Computed values

formula	symmetry	system	functional	remark	cell volume per atom [Å³/atom]	measured
Cs4BeAs2	R-3m, #166	-	GGA-PBEsol	-	41	-
NiVO4	Imma, #74	(001) plane strained biaxially by -2.4%	r²SCAN	-	9	-
CdHg4SeTe4	Imm2, #44	-	r²SCAN+rVV10	-	33	-
Sn2ZnO3	P2_1/m, #11	-	rev-vdW-DF2	-	18	-
Zr4BN3	Pm-3m, #221	-	PET-OMat-S (machine-learned potential)	-	13	-
copper cadmium tin selenide (Cu2CdSnSe4)	Aem2, #39	-	PET-OMAD-S (machine-learned potential)	-	24	Cu2CdSnSe4 (I-42m): volume 24.26 Å³/atom (diffraction)
Ga5P2AsSb2	I-4m2, #119	(001) plane strained biaxially by -3%	r²SCAN	-	23	-
GdRhGa	P-62m, #189	-	PET-OMat-S (machine-learned potential)	-	20	-
orthorhombic Bi2Se3	Pnma	-0.75% biaxial strain in the (001) plane	r²SCAN	-	29	unstrained Bi2Se3 (Pnma): volume 28.11 Å³/atom (diffraction)
Zr3Ni4Ge4	Immm, #71	(001) plane strained biaxially by +2.4%	r²SCAN	-	15	-
As4TeO7	P-1	-	r²SCAN+D3(BJ)	-	18	-
Ca2RuRhO6	C2/m, #12	-	GGA-PBEsol	-	11	-
YTaN2O	P4mm, #99	-	GGA-PBEsol	doubtful: it relaxed to a cell whose proportions differ from the given one's by over 8%	13	-
Y2OIBr	C2/m, #12	-	rev-vdW-DF2	-	27	-
ZrVNi2Si4	P4mm, #99	-	PET-OMat-S (machine-learned potential)	-	14	-
KCd2Ge2As3	R-3m, #166	-	MACE-MPA-0 (machine-learned potential)	-	28	-